crystal; symmetry; system; method; remark; result; measured
In₂GaP₂As; I-4m2; -; MACE-MPA-0 (machine-learned potential); -; formation energy per atom -0.27 eV/atom; -
W₂Ti; I4/mmm; -; PBEsol; -; volume per atom 15.6 Å³ per atom; -
Sr₃ZnFe₂O₆; P4/mmm; -; PBE; -; calculated VBM–CBM gap 0.00 eV; -
wurtzite InP; P63mc; -0.8% uniaxial strain along [1-100]; Vashishta (force field); without LO-TO splitting; highest phonon wavenumber at q = 0 (without LO–TO splitting) 359 cm^-1; unstrained InP (zinc blende, F-43m): highest zone-centre phonon 302 cm⁻¹ (confocal micro-Raman)
NaGaZr2O6; P4/mmm; on the lattice of NaInZr2O6; PBEsol; -; "mean distance to the closest neighbouring atom 2.191 Å; average distance from the Ga site to its 12 nearest neighbors 2.739 Å"; -
Sn₂GeSi; P-4m2; -; PET-OMat-S (machine-learned potential); without LO-TO splitting; highest phonon wavenumber at q = 0 (without LO–TO splitting) 322 cm^-1; -
GeSb₂STe₃; -; ultrathin sheet, uniaxially strained by +1.6% along a shortest lattice vector; HSE06; doubtful; ionization potential 4.63 eV; -
Sc2O3; P-3m1; -; PBEsol; -; "cell length a 3.362 Å; lattice parameter c 5.550 Å; ρ 4.215 g/cm³; mean distance to the closest neighbouring atom 2.097 Å; shortest Sc–neighbor distance in the first coordination shell 2.025 Å; distance from Sc to its farthest first-shell neighbor 2.382 Å"; Sc2O3 (cubic, Ia-3): density 3.85 g/cm³
WMo₃N₄; Fmm2; -; PBE; -; volume per atom 10.1 Å³ per atom; -
hexagonal FeTe; P63/mmc; started as Pnma; LAK; -; calculated VBM–CBM gap 0.00 eV; -
GeSi2O6; C2; -; PBE; -; formation energy per atom -2.30 eV/atom; -
Cd4S2SeTe; P3m1; -; PBE; -; "GH 14.25 GPa; Hill-averaged Young's modulus 38.67 GPa; second-order elastic constant C11 64.84 GPa; second-order elastic constant C12 37.42 GPa; second-order elastic constant C13 31.82 GPa; second-order elastic constant C33 74.31 GPa"; -
NaBaMnF₆; Cc; -; r2SCAN; -; magnetization M 0.44 μB per atom; -
LiTa₂S₄; -; ultrathin sheet; PBE+SOC; -; electronic DOS in a window of about ±0.2 eV centered on the Fermi energy 0.358 states/eV per atom; -
HgZnSTe; R3m; under 2 GPa; PET-OMat-S (machine-learned potential); -; volume per atom 27.1 Å³ per atom; -
NiAs-type ScTe; -; biaxially strained by +2% in the (0001) plane; PBEsol; doubtful; average electron speed at the Fermi level 3.465 10⁵ m/s; -
ScPb₂TaO₆; Amm2; -; PBEsol; -; formation energy per atom -2.44 eV/atom; -
Hf₂ZrS₆; C2/m; biaxially strained by +0.5% in the (001) plane; PBE+D3(BJ); -; "cell length a 18.85 Å; b-axis length 3.630 Å; lattice parameter c 5.730 Å; ρ 5.426 g/cm³; mean distance to the closest neighbouring atom 2.541 Å; shortest Hf–neighbor distance in the first coordination shell 2.538 Å"; -
GaAlO3; Cm; +1.5% uniaxial strain along [001]; MACE-MPA-0 (machine-learned potential); -; "E(ε) − E(0) 1.731 meV atom⁻¹; uniaxial stress (+ tensile, − compressive) 3.570 GPa"; -
BaAl₂TiO₆; P4/mmm; -; MACE-MPA-0 (machine-learned potential); -; volume per atom 10.7 Å³ per atom; -
antifluorite Li₂Te; Fm-3m; under 0.5 GPa; RPBE; -; volume per atom 23.5 Å³ per atom; Li2Te (Fm-3m) at ambient pressure: volume 22.93 Å³/atom (diffraction)
HfMo₃N₄; P-3m1; -; r2SCAN; -; volume per atom 10.4 Å³ per atom; -
TiSiO₄; F-43m; -; r2SCAN; -; calculated Eg^dir 4.699 eV; -
SnTiC₂; R-3m; -3.6% biaxial (0001) strain at constant perpendicular cell length; PBEsol; -; "mean distance to the closest neighbouring atom 2.184 Å; shortest C–neighbor distance in the first coordination shell 2.159 Å; distance from C to its farthest first-shell neighbor 2.257 Å"; -
HfWO₅; I4mm; under 3 GPa; PBEsol; -; electron band mass 0.43 mₑ; -
novgorodovaite (CaCH₂O₃Cl); -; biaxially strained by -1% in the (001) plane; PBE; -; calculated Eg^dir 3.614 eV; -
Cd₄SeTe₃; Cm; +2.4% biaxial (100) strain at constant perpendicular cell length; HSE06@PBE; -; calculated Eg^dir 1.052 eV; -
Ta₃SnS₆; P6₃/mcm; -; PBE; -; electronic DOS in a window of about ±0.4 eV centered on the Fermi energy 0.267 states/eV per atom; -
GaAl2N2As; I-4m2; -; LDA; -; calculated VBM–CBM gap 0.00 eV; -
Al₂Se₃; P6₁; -; PBE; -; "ρ 3.778 g/cm³; mean distance to the closest neighbouring atom 2.409 Å; cell length a 6.943 Å; lattice parameter c 18.38 Å; average distance from the Se site to its 3 nearest neighbors 2.489 Å"; Al2Se3 (defect wurtzite, P63mc): density 3.91 g/cm³
rock-salt KBr; Fm-3m; at 1 GPa; LDA; -; calculated VBM–CBM gap 4.48 eV; KBr (Fm-3m) at ambient pressure: band gap 7.4 eV
cubic perovskite SrFeO₃; Pm-3m; -; PET-OMat-S (machine-learned potential); -; volume per atom 11.9 Å³ per atom; -